* In<sub>3</sub>Sr<sub>5</sub> [Fmmm]: r2SCAN+rVV10 average DOS within approximately ±0.4 eV of the Fermi level 0.980 states/eV per atom
* Al<sub>4</sub>As<sub>5</sub>In<sub>4</sub>P<sub>3</sub> [Cm], neutral As antisite on the Al site (next to 1 As and 3 P), periodic cell with 32 atoms: HSE06 mean radial displacement of the defect's first coordination shell (positive outward) 0.124 Å, maximum host-atom displacement 0.193 Å
* MoTi [Pmmn], (100) slab, 8.9 Å thick: r²SCAN vacuum work function 4.49 eV
* Ga<sub>4</sub>IrLa<sub>2</sub>Pt<sub>3</sub> [C222], Si-for-Ga substitution (site 3 of 3), 1-in-12 replacement: r²SCAN ΔE<sub>sub</sub> -0.74 eV
* AgO<sub>2</sub>Rb<sub>3</sub>STl<sub>2</sub> [P-4m2]: PBEsol+D3(BJ) (remark: doubtful: it includes the strain energy of another functional's geometry) E<sub>mix</sub> (ref. Rb<sub>5</sub>AgO<sub>2</sub>S and Tl<sub>5</sub>AgO<sub>2</sub>S, both P4/mmm) -2.860 meV atom⁻¹
* Al<sub>2</sub>GaY [P4/mmm]: r²SCAN lattice parameter along the a axis 4.225 Å, unit cell dimension c 4.261 Å
* Na3AuCo4O8 [Imm2]: r2SCAN+rVV10 (remark: doubtful: it includes the strain energy of another functional's geometry) ΔE<sub>f</sub> -1.41 eV atom⁻¹
* GaMgNiRu [Pmmm], neutral interstitial H atom, periodic cell with 32 atoms: HSEsol average DOS within approximately ±0.4 eV of the Fermi level 0.241 states/eV per atom
* AgErSi [P-62m], (10-10) slab, 6.0 Å thick: PBEsol net magnetization 0.87 μ_B/atom
* NbW8 [I4/mmm]: HSE06 (remark: doubtful: it includes the strain energy of another functional's geometry) ΔE<sub>f</sub> -0.03 eV atom⁻¹
* N<sub>2</sub>OZr<sub>2</sub> [C2/m], (001) slab, 13.4 Å thick: SevenNet-0 (machine-learned potential) γ<sub>surf</sub> 1.57 J/m2
* AlS<sub>2</sub>Sn [R-3m], neutral missing Al atom, 28-atom supercell, referenced to the pure elements: HSE06 (remark: doubtful: it includes the strain energy of another functional's geometry) defect formation energy 3.25 eV
* Mg6RhPt [C2/m]: r²SCAN average DOS within approximately ±0.4 eV of the Fermi level 0.326 states/eV per atom
* CaS<sub>4</sub>Sr<sub>3</sub> [P4/mmm], (110) slab, 14.7 Å thick: MACE-MPA-0 (machine-learned potential) γ<sub>surf</sub> 0.39 J/m2
* BiLa<sub>3</sub>NP [P2<sub>1</sub>/m], (010) slab, 8.6 Å thick: PBEsol calculated band gap 0.59 eV
* La6AgGa [I4/mmm]: PBEsol (remark: without LO-TO splitting) highest phonon wavenumber at q = 0 (without LO–TO splitting) 134 cm-1
* Ge<sub>2</sub>MnZr [P4/nmm], (100) slab, 11.2 Å thick: PBEsol net magnetization 0.51 μ_B/atom
* GaMg<sub>4</sub>Sn<sub>5</sub> [P4/mmm], (110) slab, 9.4 Å thick: WC vacuum work function 3.77 eV
* Ni<sub>4</sub>Ti [I4/m], (110) slab, 11.9 Å thick: r²SCAN average DOS within approximately ±0.2 eV of the Fermi level 1.137 states/eV per atom
* CdO<sub>2</sub>Zn [Cmc2<sub>1</sub>]: PET-OMat-S (machine-learned potential) volume 13.6 Å3/atom
* Mo<sub>2</sub>PtTi<sub>3</sub> [P4/mmm], neutral Pt antisite on the Mo site, 24-atom supercell, referenced to the pure elements: SevenNet-0 (machine-learned potential) defect formation energy -1.50 eV
* Ti4AgAl5 [P4/mmm], (110) surface, 4.0 Å film: vdW-DF3-opt1 vacuum work function 4.04 eV
* ferroelectric LiTaO3 [R3c]: HSE06 calculated maximum gap around the Fermi energy 5.414 eV, calculated HOMO-LUMO energy gap ΔE<sub>HL</sub> 5.414 eV; vs lab value: band gap = 4.5 eV (UV absorption edge)
* N<sub>5</sub>Sc<sub>4</sub>Y [I4/m], (100) slab, 14.4 Å thick: LDA calculated lowest direct bandgap 0.589 eV